DFT results

1. Pb$_{2}$SSe [R$\bar{3}$m], uniaxial strain ∥ [1$\bar{1}$00]: -1.5%, transverse dimensions constant: revPBE calculated band-gap energy 0.38 eV; vs lab value: unstrained PbS0.5Se0.5 (alloy, Fm-3m): band gap 0.33 eV (300 K)
2. CdZnSSe [P3m1], -2.4% [0001] uniaxial strain: HSE06@PBE calculated band-gap energy 1.66 eV; vs lab value: Cd0.5Zn0.5S0.5Se0.5 (wurtzite, P63mc): band gap 2.43 eV (film, 300 K, optical transmission)
3. germanium(II) selenide, freestanding sheet, uniaxial strain of +1.5% parallel to the shortest primitive vector: PBEsol strain energy per atom 1.166 meV atom⁻¹, in-plane uniaxial stress (+ tensile, − compressive) 0.625 N/m
4. NaCdCoF$_{6}$ [P321]: PBE+U a-axis length 9.367 Å, unit-cell edge length c 4.818 Å
5. RhCd2 [P4/mmm], +0.8% biaxial strain in the (001) plane: MACE-MPA-0 (machine-learned potential) strain energy per atom 0.809 meV atom⁻¹, ⟨σ$_{∥}$⟩ (tension positive) 0.727 GPa
6. antiperovskite La$_{3}$InC: PBEsol volumetric mass density 6.538 g/cm3, average nearest-neighbor distance 2.798 Å, a-axis length 5.168 Å, mean La-site bond distance (CN = 2) 2.584 Å; vs lab value: a = 5.2 Å (powder X-ray diffraction)
7. HfTi$_{2}$SiO$_{8}$ [Pm], +1.5% [010] uniaxial strain: GLLB-SC harmonic average of the effective mass of holes over crystal directions 2.007 m₀
8. TaMoSe$_{3}$S [P3m1]: PBE+D3(BJ) average volume per atom 19.9 Å^3/atom
9. h-BN [P63/mmc], +3% biaxial strain in the (0001) plane, other dimensions held: SCAN effective mass of electrons 0.52 m₀
10. SrSnS$_{2}$ [P2$_{1}$/c], fixed BaSnS$_{2}$ cell: LDA effective mass of electrons 0.28 m₀
11. tetragonal lead titanium oxide [P4mm]: GW (G₀W₀@PBE) (remark: doubtful: the step to a band edge, which was taken from another method's bands, may not hold here) calculated band-gap energy 3.58 eV
12. WReO$_{6}$ [P4/mmm]: PBE average volume per atom 13.7 Å^3/atom
13. Hf$_{3}$TiCN$_{3}$ [P4mm], +2% biaxial strain parallel to (110): r2SCAN calculated band-gap energy 0.00 eV
14. Sn$_{3}$As$_{4}$ [I$\bar{4}$3d]: PBE+D3(BJ) (remark: doubtful: the gap is so narrow that the bands may be crossed or inverted) calculated E$_{g}$ (direct) 0.125 eV
15. SnSiO$_{4}$ [I4$_{1}$md], -2.4% biaxial strain parallel to (001): r2SCAN effective mass of electrons 0.31 m₀
16. PdSe$_{2}$O$_{5}$ [C2/c], -2% biaxial strain parallel to (010): HSE06@PBE calculated band-gap energy 2.43 eV
17. MoSiC2 [P3m1]: PET-OMat-S (machine-learned potential) bulk modulus B 209 GPa
18. antiperovskite Ca$_{3}$SnO, -0.75% biaxial strain parallel to (001): PBE strain energy per atom 0.851 meV atom⁻¹, ⟨σ$_{∥}$⟩ (tension positive) -0.861 GPa
19. lithium calcium hexafluoroaluminate [P$\bar{3}$1c], (0001) plane strained biaxially by +2%, remaining dimensions unchanged: PBE effective mass of electrons 0.58 m₀
20. RbTl$_{7}$Mn$_{2}$O$_{6}$ [C2/m]: PBE+U magnetic moment per atom 0.00 Bohr magnetons per atom
21. wurtzite lithium fluoride, -1% biaxial strain parallel to (0001): PBEsol (remark: without LO-TO splitting) ω$_{max}$(Γ) 546 cm-1; vs lab value: unstrained LiF (Fm-3m): highest zone-centre phonon 305.2 cm⁻¹
22. orthorhombic lanthanum scandium oxide, (001) plane strained biaxially by +2%, remaining dimensions unchanged: PBE effective mass of electrons 1.33 m₀
23. WNb$_{3}$S$_{7}$Se [P3m1]: revTPSS (remark: doubtful) electronic density of states near the Fermi level (within about 0.4 eV) 0.525 states/eV per atom
24. Ag$_{2}$InSn [P3m1], +0.8% biaxial strain parallel to (0001): PET-MAD-S 1.6 (machine-learned potential) average volume per atom 21.9 Å^3/atom
25. cubic perovskite potassium zinc trifluoride, -1% [001] uniaxial strain: PBEsol volumetric mass density 4.030 g/cm3, average nearest-neighbor distance 2.189 Å, minimum first-shell distance around F 2.009 Å, largest F–ligand distance in the first coordination shell 2.035 Å, mean ε$_{trans}$ 0.279 %; vs lab value: unstrained KZnF3 (cubic perovskite, Pm-3m): density 4.024 g/cm³ (295 K, X-ray density)
26. silicon(IV) oxide [P6$_{2}$22], -1% biaxial strain parallel to (10$\bar{1}$0): r2SCAN average volume per atom 13.5 Å^3/atom; vs lab value: unstrained SiO2 (P6222): volume 13.23 Å³/atom (diffraction)
27. RhCo [R$\bar{3}$m]: PBEsol electronic density of states near the Fermi level (within about 0.2 eV) 1.490 states/eV per atom, average Fermi velocity 3.601 10⁵ m/s, spin polarization near the Fermi level -20.67 %, highest spin moment of any atom 1.808 μB
28. ZnGeAs2 [R3m]: PET-MAD-S 1.6 (machine-learned potential) average volume per atom 22.8 Å^3/atom; vs lab value: ZnGeAs2 (I-42d): volume 22.40 Å³/atom (diffraction)
29. In$_{3}$GaSe$_{4}$ [Pm]: PBE+D3(BJ) (remark: doubtful: the gap is so narrow that the bands may be inverted) effective mass of electrons 0.07 m₀
30. baddeleyite-type NbNO [P2$_{1}$/c], +1.5% [001] uniaxial strain: PBE strain energy per atom 2.617 meV atom⁻¹, uniaxial tensile stress (negative in compression) 5.398 GPa
31. Ca$_{3}$Pb [Pm$\bar{3}$m], -1.6% [001] uniaxial strain: PBEsol (remark: doubtful) electronic density of states near the Fermi level (within about 0.2 eV) 0.278 states/eV per atom
32. Ni2AuAg [C2/m], spins alternating (001) planes: PBE average volume per atom 14.5 Å^3/atom